## C54-TiSi2, at 12 GPa
LDA results
density of states within about 0.2 eV of the Fermi level: 0.343 states/eV per atom

## B1 NaCl
GGA-PBE results
volume: 23.1 Å³/atom
experiment: volume 22.43 Å³/atom (diffraction)

## tetragonal GeO2 in I4_1/amd
r²SCAN results
remark: doubtful: it includes the strain energy of another functional's geometry
energy relative to the rutile structure: 83.38 meV/atom

## Cs2SnI6 double perovskite
PBEsol+SOC results
remark: doubtful: the gap is so narrow that the bands may be crossed or inverted
calculated band gap: 0.04 eV